Computed values

Q: What does DFT (PBEsol) give for tetragonal Ruddlesden-Popper Sr<sub>3</sub>Hf<sub>2</sub>O<sub>7</sub>?
A: The calculated smallest direct gap is 3.779 eV.

When BN (hexagonal (layered), P63/mmc) is measured, the smallest direct gap is 6.42 eV (film, 300 K, photocurrent excitation spectroscopy).
Q: What does GW (G0W0 from PBE) give for BN [F-43m] (at 3 GPa)?
A: The calculated smallest direct gap is 11.09 eV.

Experimentally, SrTiO3 (cubic perovskite) has a smallest direct gap of 3.75 eV (298 K, Gamma-Gamma).
Q: What does GW (G0W0 from LDA) give for STO [R3m, No. 160]?
A: The calculated smallest direct gap is 3.962 eV.

Task: estimate the WC result for a sheet of Cd2PCl (remark: doubtful: the gap is so narrow that the bands may be crossed or inverted).
Answer: calculated smallest direct gap 0.039 eV

Task: estimate the HSE06 hybrid DFT result for Cu2 In1 O4 Sc1 [P-3m1, No. 164] (+1% (0001) biaxial strain).
Answer: calculated smallest direct gap 3.061 eV

Q: What does rSCAN give for a 2D form of cadmium(II) bromide?
A: The calculated smallest direct gap is 3.917 eV.

Q: What does B3LYP give for O6 Pb1 Sr1 Ti1 Zr1 [Pm, No. 6]?
A: The calculated smallest direct gap is 4.629 eV.

Q: What does optB88-vdW give for WS3 [P-421m] (at 1 GPa)?
A: The calculated smallest direct gap is 0.904 eV.

Q: What does WC give for Al2 La1 O6 Y1 [P4/mmm, No. 123]?
A: The calculated smallest direct gap is 3.482 eV.

Q: What does DFT (PBE) give for Ge1 Mg1 Sr1 [F-43m, No. 216] (constrained to the CaMgGe lattice)?
A: The calculated smallest direct gap is 0.863 eV.

Q: What does HSE06@PBE give for Cd1 Mg1 S2 [P3m1, No. 156] (constrained to the MgCdSe<sub>2</sub> lattice)?
A: The calculated smallest direct gap is 2.374 eV.

As measured, MgGeN2 (Pna21) has a band gap of 4.28 eV (film, optical transmittance).
Task: estimate the r2SCAN meta-GGA result for magnesium germanium nitride [P3m1, No. 156] ([1-100]–[0001] shear strain: +4.5%).
Answer: calculated smallest direct gap 0.625 eV

Task: estimate the PBE0@PBE result for H1 Li1 Nb2 O6 [R3, No. 146].
Answer: calculated smallest direct gap 5.809 eV

Q: What does WC give for CaGa2P2 [P63/mmc]?
A: The calculated smallest direct gap is 0.780 eV.

Q: What does PBE0@PBE give for O5 Sn1 W1 [Pm, No. 6] (-0.5% (001) biaxial strain)?
A: The calculated smallest direct gap is 3.390 eV.

In experiments on unstrained TiO2 (anatase, I41/amd), the smallest direct gap is 3.5 eV.
Task: estimate the HSE06 hybrid DFT result for TiO2 [P6222] (-1.5% biaxial strain in the (11-20) plane).
Answer: calculated smallest direct gap 5.223 eV

Experimentally, MgO (Fm-3m) has a band gap of 7.8 eV (rock-salt, approximate).
Q: What does PBEsol+D3(BJ) give for magnesia?
A: The calculated smallest direct gap is 4.676 eV.

Q: What does DFT-LDA give for Cd1 O2 Pb1 [P4mm, No. 99]?
A: The calculated smallest direct gap is 1.529 eV.

Q: What does PBE0 give for Sn2CSi5 [Cmm2] (at 1 GPa) (remark: doubtful: the k-points may have missed a band edge, or a crossing of bands)?
A: The calculated smallest direct gap is 0.419 eV.

Q: What does PBE0@PBE give for Ge3 Hf3 N8 [R3, No. 146]?
A: The calculated smallest direct gap is 4.258 eV.

Task: estimate the HSE06@PBE result for In1 Sb1 Se2 Te1 [R3m, No. 160] (remark: doubtful: the step to a band edge, which was taken from another method's bands, may not hold here).
Answer: calculated smallest direct gap 0.555 eV

Task: estimate the HSE06 hybrid DFT result for a 2D form of Bi1 Sb1 Se2 Te1.
Answer: calculated smallest direct gap 1.613 eV

Q: What does rev-vdW-DF2 give for Al2 In1 N6 Sc3 [C2, No. 5]?
A: The calculated smallest direct gap is 1.723 eV.

Q: What does GW (G0W0 from PBE) give for sodium nitrate [R32, No. 155] ([1-100]–[0001] shear strain: +4.5%)?
A: The calculated smallest direct gap is 7.829 eV.

Task: estimate the PBE+D3(BJ) result for Hf1 Se4 Sn1 [P-3m1, No. 164] (pressure: 1.5 GPa) (remark: doubtful: the gap is so narrow that the bands may be crossed or inverted).
Answer: calculated smallest direct gap 0.917 eV

Q: What does DFT (PBEsol) give for Al2 Ga1 P3 [I-4m2, No. 119]?
A: The calculated smallest direct gap is 1.726 eV.

Q: What does GW (G0W0 from PBE) give for Bi1 Sb1 Te3 [R3m, No. 160]?
A: The calculated smallest direct gap is 0.274 eV.

Experiment gives unstrained Al2O3 (sapphire, R-3c) a band gap of 9.0 eV.
Q: What does HSE06 hybrid DFT give for aluminum oxide [R-3, No. 148] (uniaxial strain ∥ [0001]: -1%)?
A: The calculated smallest direct gap is 7.786 eV.

Q: What does DFT-LDA give for Ag3NaS2 [Ibam] (on the lattice of Ag3CuS2)?
A: The calculated smallest direct gap is 1.354 eV.

Q: What does PBE0@PBE give for Mg2CdPbO4 [P4mm]?
A: The calculated smallest direct gap is 2.900 eV.

Task: estimate the HSEsol result for Hf1 S2 Se2 Zr1 [C2, No. 5].
Answer: calculated smallest direct gap 2.725 eV

Task: estimate the DFT-LDA result for Ni2 Sc2 Sn1 Te1 [R3m, No. 160] (pressure: 3 GPa).
Answer: calculated smallest direct gap 0.767 eV